Computed values

1. InAl3Se6 in Cm: r²SCAN mean atomic volume 23.7 Å^3/atom
2. cubic perovskite lanthanum ferrite: SevenNet-0 (machine-learned potential) mean atomic volume 12.4 Å^3/atom [observed: LaFeO3 (Pnma): volume 12.10 Å³/atom (50 K, diffraction)]
3. HZO in Pc, monoclinic: PET-OMat-S (machine-learned potential) mean atomic volume 11.4 Å^3/atom
4. europium nickel carbide EuNi$_{3}$C in Imma, orthorhombic: PBE+U mean atomic volume 14.0 Å^3/atom
5. calcium zirconium tin oxide Ca$_{3}$ZrSn$_{2}$O$_{9}$ in Cmmm, orthorhombic: GGA-PBEsol mean atomic volume 13.3 Å^3/atom
6. TlSe-type InGaSe$_{2}$: PET-OMat-S (machine-learned potential) mean atomic volume 26.8 Å^3/atom
7. Mn-Co-Ni compound MnCoNi$_{6}$ in P4/mmm, tetragonal, uniaxially strained by -2% along [001]: MACE-MPA-0 (machine-learned potential) mean atomic volume 11.2 Å^3/atom
8. orthorhombic silicon disulfide in Ibam, orthorhombic: PET-OMAD-S+D3(BJ) (machine-learned potential) mean atomic volume 22.2 Å^3/atom [observed: volume 24.65 Å³/atom (diffraction)]
9. tin dioxide in C222$_{1}$, orthorhombic: SevenNet-0+D3(BJ) (machine-learned potential) mean atomic volume 20.5 Å^3/atom [observed: SnO2 (P42/mnm): volume 11.91 Å³/atom (diffraction)]
10. Hg$_{2}$SeTe in P3m1, trigonal: SevenNet-0 (machine-learned potential) mean atomic volume 34.0 Å^3/atom
11. cadmium mercury telluride CdHgTe$_{2}$ in P3m1, trigonal, uniaxially strained by +0.5% along [11$\bar{2}$0]: PET-OMAD-S (machine-learned potential) mean atomic volume 34.5 Å^3/atom
12. SbAgSn$_{2}$Al$_{2}$ in P$\bar{6}$m2, hexagonal: GGA-PBE mean atomic volume 23.1 Å^3/atom
13. PbFCl-type BaFBr, uniaxially strained by -2.4% along [110]: PET-OMat-S (machine-learned potential) mean atomic volume 26.3 Å^3/atom [observed: unstrained BaFBr (P4/nmm): volume 25.20 Å³/atom (diffraction)]
14. tantalum vanadium sulfide Ta$_{3}$VS$_{10}$ in Amm2, orthorhombic: GGA-PBEsol mean atomic volume 27.1 Å^3/atom
15. CuAlI$_{3}$Br in Cm, monoclinic, external pressure of 0.5 GPa: DFT-LDA mean atomic volume 27.8 Å^3/atom
16. scandium gallium nitride Sc$_{3}$GaN$_{4}$ in P4/mmm, tetragonal: GGA-PBEsol mean atomic volume 10.8 Å^3/atom